2H-MoTe2 in P63/mmc
functional: r2SCAN+rVV10
electron density-of-states effective mass: 1.85 m_0
m*e along the lightest axis: 0.54 m_0
electron effective mass in the heaviest direction: 0.57 m_0
CB to CB+1 separation ΔE at the CBM k-point: 0.69 eV
m*_DOS,h: 1.45 m_0
lowest hole effective mass in any crystal direction: 1.18 m_0

TlFeSe2 in C2/m, no. 12
functional: r2SCAN
electron density-of-states effective mass: 6.57 m_0
m*e along the lightest axis: 3.25 m_0
electron effective mass in the heaviest direction: 7.04 m_0
CB to CB+1 separation ΔE at the CBM k-point: 0.07 eV
m*_DOS,h: 2.43 m_0
lowest hole effective mass in any crystal direction: 0.93 m_0

MgTe in P63/mmc, no. 194
functional: r2SCAN+rVV10
electron density-of-states effective mass: 0.31 m_0
m*e along the lightest axis: 0.25 m_0
electron effective mass in the heaviest direction: 0.51 m_0
CB to CB+1 separation ΔE at the CBM k-point: 1.21 eV
m*_DOS,h: 0.41 m_0
lowest hole effective mass in any crystal direction: 0.19 m_0

Na2ZnGeO4 in Pc, no. 7
functional: r2SCAN
electron density-of-states effective mass: 0.38 m_0
m*e along the lightest axis: 0.37 m_0
electron effective mass in the heaviest direction: 0.40 m_0
CB to CB+1 separation ΔE at the CBM k-point: 3.55 eV
m*_DOS,h: 11.02 m_0
lowest hole effective mass in any crystal direction: 5.45 m_0

Ge2HBr·2H2O in Cm, no. 8
functional: r2SCAN+rVV10
electron density-of-states effective mass: 0.35 m_0
m*e along the lightest axis: 0.06 m_0
CB to CB+1 separation ΔE at the CBM k-point: 2.26 eV
m*_DOS,h: 1.78 m_0
lowest hole effective mass in any crystal direction: 0.35 m_0
energy separation between the highest and second-highest valence bands at the VBM k-point: 0.01 eV

2H-MoSe2
functional: r2SCAN
electron density-of-states effective mass: 3.01 m_0
m*e along the lightest axis: 0.66 m_0
electron effective mass in the heaviest direction: 0.96 m_0
CB to CB+1 separation ΔE at the CBM k-point: 0.61 eV
m*_DOS,h: 1.02 m_0
lowest hole effective mass in any crystal direction: 1.04 m_0
measured: MoSe2 (1H monolayer, P63/mmc): electron mass 0.8 m_e (monolayer, temperature dependence of Shubnikov-de Haas oscillation amplitude); MoSe2 (P63/mmc): hole mass 0.6 m_e (monolayer, 80 K, micro-ARPES)

ilmenite TiSnO3
functional: r2SCAN+rVV10
electron density-of-states effective mass: 8.98 m_0
m*e along the lightest axis: 1.72 m_0
electron effective mass in the heaviest direction: 1.95 m_0
CB to CB+1 separation ΔE at the CBM k-point: 0.37 eV
m*_DOS,h: 0.46 m_0
lowest hole effective mass in any crystal direction: 0.39 m_0

LiSr2Fe2N3 in C2/c, no. 15
functional: r2SCAN
electron density-of-states effective mass: 4.09 m_0
m*e along the lightest axis: 0.66 m_0
electron effective mass in the heaviest direction: 7.03 m_0
CB to CB+1 separation ΔE at the CBM k-point: 0.46 eV
m*_DOS,h: 1.76 m_0
lowest hole effective mass in any crystal direction: 0.39 m_0

TlFeF4 in P4/mmm, no. 123
functional: r2SCAN
electron density-of-states effective mass: 33.42 m_0
m*e along the lightest axis: 30.87 m_0
CB to CB+1 separation ΔE at the CBM k-point: 0.17 eV
m*_DOS,h: 8.74 m_0
lowest hole effective mass in any crystal direction: 2.58 m_0
largest principal effective mass of holes: 17.73 m_0

LaCd2SbO6 in Pc
functional: r2SCAN
electron density-of-states effective mass: 0.30 m_0
m*e along the lightest axis: 0.30 m_0
electron effective mass in the heaviest direction: 0.32 m_0
CB to CB+1 separation ΔE at the CBM k-point: 2.88 eV
m*_DOS,h: 7.88 m_0
lowest hole effective mass in any crystal direction: 2.90 m_0

CaIn2Te4 in I-42m, no. 121
functional: r2SCAN+rVV10
electron density-of-states effective mass: 0.17 m_0
m*e along the lightest axis: 0.17 m_0
electron effective mass in the heaviest direction: 0.21 m_0
CB to CB+1 separation ΔE at the CBM k-point: 1.25 eV
m*_DOS,h: 5.27 m_0
lowest hole effective mass in any crystal direction: 1.10 m_0

AgBiBr4 in Imma
functional: r2SCAN+rVV10
electron density-of-states effective mass: 1.21 m_0
m*e along the lightest axis: 0.27 m_0
electron effective mass in the heaviest direction: 1.52 m_0
CB to CB+1 separation ΔE at the CBM k-point: 1.10 eV
m*_DOS,h: 6.33 m_0
lowest hole effective mass in any crystal direction: 0.89 m_0

KInS2 in R-3m, no. 166
functional: r2SCAN+rVV10
electron density-of-states effective mass: 0.42 m_0
m*e along the lightest axis: 0.30 m_0
electron effective mass in the heaviest direction: 0.43 m_0
CB to CB+1 separation ΔE at the CBM k-point: 2.02 eV
m*_DOS,h: 5.40 m_0
lowest hole effective mass in any crystal direction: 0.62 m_0

gamma-In2S3 in P-3m1, no. 164
functional: r2SCAN
electron density-of-states effective mass: 0.70 m_0
m*e along the lightest axis: 0.28 m_0
electron effective mass in the heaviest direction: 0.41 m_0
CB to CB+1 separation ΔE at the CBM k-point: 3.17 eV
m*_DOS,h: 6.02 m_0
lowest hole effective mass in any crystal direction: 0.41 m_0

Mg2AsI in P-3m1, no. 164
functional: r2SCAN+rVV10
electron density-of-states effective mass: 0.964 m_0
m*e along the lightest axis: 0.47 m_0
electron effective mass in the heaviest direction: 0.705 m_0
CB to CB+1 separation ΔE at the CBM k-point: 1.78 eV
m*_DOS,h: 3.863 m_0
lowest hole effective mass in any crystal direction: 1.144 m_0

AgAuBr2 in C2/m, no. 12
functional: r2SCAN
electron density-of-states effective mass: 0.92 m_0
m*e along the lightest axis: 0.32 m_0
electron effective mass in the heaviest direction: 2.04 m_0
CB to CB+1 separation ΔE at the CBM k-point: 1.52 eV
m*_DOS,h: 1.10 m_0
lowest hole effective mass in any crystal direction: 0.46 m_0